| compound | space group | system | functional | computed band gap [eV] | experiment |
|---|---|---|---|---|---|
| MgHgS2 | R-3m | - | HSE | 2.6 | - |
| La3GaC | Pm-3m, cubic | - | HSE | 0.0 | - |
| MnHgSe2 | R-3m, rhombohedral | - | PBEsol+DMFT | 0.0 | - |
| SrPbSe2 | R-3m, rhombohedral | in the CaPbSe2 lattice | HSE12 | 2.3 | - |
| ordered Sr1.5Ca0.5NF | R-3m, rhombohedral | - | LDA (VWN) | 1.3 | - |
| ZnV2O6 (zinc metavanadate) | Amm2, orthorhombic | P = 2 GPa | OFR2 | 1.6 | ZnV2O6 (C2/m) at ambient pressure: band gap = 2.09 eV (powder, diffuse reflectance) |
| Ga2BN2P | Imm2, orthorhombic | -1% strain applied along the [001] axis | HSE | 2.3 | - |
| ordered SnS0.4Se0.2Te0.4 | C2/m, monoclinic | - | r²SCAN+rVV10 | 0.0 | - |
| ZrTaGaC | P-3m1, trigonal | - | GGA-PBEsol | 0.0 | - |
| Mg3NSb | Pm-3m, cubic | - | PBEsol0 | 2.0 | Mg3NSb (Pm-3m): smallest direct gap = 1.3 eV (film, 295 K, optical absorption onset) |
| Li2CuPS4 | I-4 | - | DFT-LDA | 2.0 | - |
| MnIr5 | P2/m, monoclinic | - | optPBE-vdW | 0.0 | - |
| SrCaAgSb | F-43m | - | GW (G0W0 from r²SCAN) | 0.2 | - |
| CsNa2BiBr6 | R3, rhombohedral | under biaxial strain of -1.2% in the (0001) plane | r²SCANh | 4.5 | - |
| ordered Mg0.25Cd0.75Se | P3m1, trigonal | - | DD-r²SCANH | 2.4 | - |
| Ca2PdSn3 | Cm, monoclinic | - | HSE | 0.0 | - |
| RbTaOI3Br | P1, triclinic | - | rVV10 | 0.8 | - |
| WCu3 | P6_3/mmc, hexagonal | in the WIr3 lattice | GGA-PBEsol | 0.0 | - |
| ordered CoSn0.25Si1.75 | P-43m, cubic | - | HSE | 0.0 | - |
| LaCu2BiO2Se2 | P4mm, tetragonal | +1.5% biaxial strain in (100), no Poisson relaxation | LC-ωPBE | 5.2 | - |
| Sc2Si4O11 | P-1, triclinic | in the Al2Si4O11 lattice | sX-LDA | 5.8 | - |
| SrMgCu2Si2 | P-3m1, trigonal | in the SrMgPt2Si2 lattice | HSE | 0.0 | - |
| LiInS2 (lithium thioindate) | R3m, rhombohedral | - | mTASK | 2.4 | LiInS2 (Pna21): band gap = 3.56 eV (298 K) |
| Al2Se3 (aluminum selenide) | Cc, monoclinic | - | PBE0 | 3.6 | band gap = 3.1 eV (α, monoclinic) |
| ordered SrTe0.6S0.2Se0.2 | Cm, monoclinic | - | HSE | 2.4 | - |
| ordered CdSiP0.5Sb0.5As | C2, monoclinic | - | DFT-LDA | 0.4 | - |
| YSc2InN4 | Pmm2, orthorhombic | under biaxial strain of -1% in the (010) plane | HSE | 1.8 | - |
| RbAgO2 | Cmcm, orthorhombic | - | DD-r²SCANH | 3.8 | - |
| Ga5As4Bi | Imm2 | - | PBEsol0 | 0.6 | - |
| MgS (magnesium sulfide) | P6_3mc, hexagonal | initialized in the P63mc phase | HSE | 4.6 | - |
| AgCuPS4 | I-4, tetragonal | -4.5% biaxial strain in (001), no Poisson relaxation | HSE | 0.0 | - |
| InN (indium nitride) | - | -1.6% strain applied along the [11-20] axis | PBE0 | 1.3 | unstrained InN (P63mc): band gap = 0.7 eV (approximate) |